We ran GGA-PBEsol on BaSi$_4$ [I4/mmm] and found that its V/N is 21 Å³/atom.
We ran rev-vdW-DF2 on In$_2$SeS [R3m] and found that its V/N is 28 Å³/atom.
When B1 LaSe ((001) plane strained biaxially by +1%) is calculated with PET-OMat-S (machine-learned potential), the lowest zone-centre optic mode frequency (negative when imaginary) is 165.7 1/cm.
We ran GGA-PBEsol on KNO$_3$ [R3m] (pressurized to 4 GPa) and found that its unit cell dimension a is 5.335 Å, its lattice parameter c is 7.694 Å, its crystallographic density D$_x$ is 2.656 g/cc, its avg. NN distance r$_{NN}$ is 1.542 Å, its shortest O–neighbor distance in the first coordination shell is 1.257 Å and its largest O–ligand distance in the first coordination shell is 1.257 Å. In the lab, KNO3 (R3m) at ambient pressure shows a = 5.433, c = 8.825 Å (single crystal, 123 K, single-crystal X-ray diffraction). In the lab, KNO3 (orthorhombic, Pnma) at ambient pressure shows a density of 2.109 g/cm³ (289 K).